Computed values

Crystal; Space group; Theory; Remark; E_form [eV/atom]; experiment
LaNi2P2; I4/mmm; LDA; -; -1.09; -
CaLiF3; Pm-3m; r2SCAN+D3(BJ); doubtful: it includes the strain energy of another functional's geometry; -3.67; -
NaN3; R-3m; LDA; -; -0.47; formation enthalpy = 21.71 kJ/mol (298 K)
Sn2Ir; Fm-3m; GGA-PBEsol; -; -0.31; -
B2 RuTi; Pm-3m; r²SCAN; -; -0.85; formation enthalpy = -154 kJ/mol (by calorimetry)
SrAg2Ge2; I4/mmm; r²SCAN; -; -0.37; -
Be7Hf; P-6m2; r²SCAN; doubtful: it includes the strain energy of another functional's geometry; 0.29; -
Al4PAs3; I-42m; GGA-PBE; -; -0.52; -
CuRu2Ti; P4/mmm; GGA-PBE; -; -0.16; -
Rb2CsI3; P-3m1; r2SCAN+D3(BJ); -; -1.93; -
NbHf2N3; P-3m1; PET-MAD-S 1.6 (machine-learned potential); -; -1.68; -
Sr2AsBr; R-3m; GGA-PBEsol; -; -1.64; -
AlNbC2; P3m1; GGA-PBE; -; -0.02; -
TiSiC2; R3m; PET-MAD-S 1.6+D3(BJ) (machine-learned potential); -; -0.22; -
SnCuLi2; F-43m; GGA-PBEsol; -; -0.35; -
A-type yttrium(III) oxide; -; GGA-PBEsol; -; -3.65; Y2O3 (Ia-3): formation enthalpy = -1906.7 kJ/mol